GGA-PBE run on ScBiO3 in No. 160 finished: atomic volume = 15.1 A^3/atom; vs experiment: ScBiO3 (C2): volume = 13.73 Å³/atom (diffraction)
PBE+D3(BJ) run on Sc2Se2Te in No. 160, (0001) in-plane biaxial strain of -1.5% finished: softest optical mode frequency at q = 0 (negative if unstable) = 63.72 cm-1